{"compound": "Al2GaInN4", "space_group": "P-42m", "system": "neutral Ga antisite on the In site (Ga(In)), relative to the pure elements, supercell of 32 atoms", "method": "GGA-PBE", "remark": "doubtful: it includes the strain energy of another functional's geometry", "formation enthalpy [eV]": -2.00}
{"compound": "face-centered cubic Au (110) surface", "system": "13.2 Å slab", "method": "DFT-LDA", "remark": "doubtful: it includes the strain energy of another functional's geometry", "surface energy [J m⁻²]": 1.43, "experimental value": "Au (fcc, Fm-3m): mean surface energy = 1.4 J/m²"}
{"compound": "rock salt ScN", "space_group": "Fm-3m", "method": "GGA-PBE", "formation energy per atom [eV atom⁻¹]": -1.94, "experimental value": "formation enthalpy = -284.5 kJ/mol (single crystal, 298 K)"}
{"compound": "VGe3", "space_group": "Pm-3n", "system": "neutral vanadium antisite on the Ge site, 32-atom simulation cell", "method": "GGA-PBEsol", "remark": "doubtful", "near-Fermi-level density of states (DOS, window half-width ≈ 0.4 eV) [states/eV per atom]": 0.728, "spin polarization P close to the Fermi level [%]": -2.68, "total spin moment per cell [Bohr magnetons]": 8.891, "largest atomic spin magnetic moment [Bohr magnetons]": 1.241}
{"compound": "Sn2Ge6Se7S", "space_group": "Cm", "method": "rev-vdW-DF2", "atomic volume [A^3/atom]": 24.0}
{"compound": "NbP (110) surface", "space_group": "I41md", "system": "10.6 Å slab", "method": "r²SCAN", "remark": "doubtful: it includes the strain energy of another functional's geometry", "surface energy [J m⁻²]": 2.28}
{"compound": "MoPt2-type Ni2V", "method": "GGA-PBEsol", "formation energy per atom [eV atom⁻¹]": -0.27}
{"compound": "YNaSeS", "space_group": "Cm", "method": "TPSS", "remark": "doubtful: it includes the strain energy of another functional's geometry", "E_mix (ref. NaYS2 and NaYSe2, both R-3m) [meV atom⁻¹]": 5.554}
{"compound": "orthorhombic ScLaO3 (001) surface", "system": "11.3 Å slab", "method": "GGA-PBE", "remark": "doubtful: it includes the strain energy of another functional's geometry", "surface energy [J m⁻²]": 1.14}
{"compound": "RuAg (11-20) surface", "space_group": "P-6m2", "system": "4.0 Å slab", "method": "RPBE", "near-Fermi-level density of states (DOS, window half-width ≈ 0.2 eV) [states/eV per atom]": 1.634}
{"compound": "CrAgSe2 (11-20) surface", "space_group": "R3m", "system": "7.5 Å slab", "method": "GGA-PBE", "surface energy [J m⁻²]": 0.45}
{"compound": "β-GaS", "space_group": "P63/mmc", "system": "sheet, 1 layer", "method": "GLLB-SC", "theoretical band gap [eV]": 4.02, "experimental value": "GaS (2H hexagonal, P63/mmc): band gap = 2.7 eV (few layers, 5 layers, spectroscopic imaging ellipsometry)"}